DFT results

Ni12Pt3Cu in P4/mmm; r²SCAN; magnetisation: 0.64 T; spin polarisation at Fermi level: -75 %
EuPt₂ in No. 227; r²SCAN; magnetisation: 1.41 T; spin polarisation at Fermi level: 37 % [measured: net moment = 2.33 μB/atom (by magnetisation measurements, on a single crystal)]
C₇H₄EuO₅P in No. 33; r2SCAN+rVV10; magnetisation: 0.35 T
Co₂NiPt in No. 119; r²SCAN; magnetisation: 1.23 T; spin polarisation at Fermi level: -63 %
RbEuMo₂O₈ in No. 126; r²SCAN; magnetisation: 0.37 T
V₃W₃Al₂ in No. 25; r²SCAN; magnetisation: 0.069 T; spin polarisation at Fermi level: -25 %
Cs₂PaBr₅F in No. 107; r2SCAN+rVV10; magnetisation: 0.036 T
Y3Sc2Mg in P4/mmm; r²SCAN; magnetisation: 0.006 T; spin polarisation at Fermi level: -23 %
Ba₄CuGa₄ in No. 137; r²SCAN; magnetisation: 0.035 T; spin polarisation at Fermi level: 55 %
RaGdSi₄N₇ in No. 186; r²SCAN; magnetisation: 0.51 T
Rb₃AgU₂Se₆ in No. 12; r2SCAN+rVV10; magnetisation: 0.13 T; spin polarisation at Fermi level: 100 %
TaFe₂Rh in No. 123; r²SCAN; magnetisation: 0.82 T; spin polarisation at Fermi level: -92 %
FeNiRuAl in No. 216; r²SCAN; magnetisation: 1.06 T; spin polarisation at Fermi level: -44 %
Ti3Ni2In3 in P-62m; r²SCAN; magnetisation: 0.17 T; spin polarisation at Fermi level: 24 %
CuPdO3 in Cmc21; r²SCAN; magnetisation: 0.22 T; spin polarisation at Fermi level: -99 %
HfV₂Fe₉ in No. 166; r²SCAN; magnetisation: 1.18 T; spin polarisation at Fermi level: -31 %
LiPuF₆ in No. 148; r²SCAN; magnetisation: 0.32 T
Sr₄NiCoFe₂O₁₂ in No. 8; r2SCAN+U; magnetisation: 0.57 T; spin polarisation at Fermi level: 30 %
cubic antiperovskite manganese copper nitride; r²SCAN; magnetisation: 2.04 T; spin polarisation at Fermi level: -6 %
CoNi₂ in No. 15; r²SCAN; magnetisation: 1.21 T; spin polarisation at Fermi level: -69 %
Li₅NiMn₂O₈ in No. 12; r2SCAN+U; magnetisation: 0.62 T
CaCo₄Sn₄Ge₂ in No. 121; r²SCAN; magnetisation: 0.022 T; spin polarisation at Fermi level: 23 %
NaCa₂PuF₈ in No. 139; r2SCAN+U; magnetisation: 0.35 T
Na₂Cr₃Te₂Se₄ in No. 12; r²SCAN; magnetisation: 0.37 T; spin polarisation at Fermi level: 55 %
SrGdFe₄C₄ in No. 123; r²SCAN; magnetisation: 0.65 T; spin polarisation at Fermi level: -3 %
NiTa8Se8 in Pnma; r²SCAN; magnetisation: 0.008 T; spin polarisation at Fermi level: 6 %
YMnSb3 in Pbcm; r²SCAN; magnetisation: 0.30 T; spin polarisation at Fermi level: 0.0 %
Ti₅Bi in No. 189; r²SCAN; magnetisation: 0.003 T; spin polarisation at Fermi level: 12 %
fresnoite-type K₂V₃O₈; r2SCAN+U; magnetisation: 0.056 T
LaScZn₂ in No. 225; r²SCAN; magnetisation: 0.058 T; spin polarisation at Fermi level: 15 %
ScHf₃Co₄ in No. 47; r²SCAN; magnetisation: 0.29 T; spin polarisation at Fermi level: 67 %
Ba₄Ag₂In in No. 166; r²SCAN; magnetisation: 0.016 T; spin polarisation at Fermi level: -11 %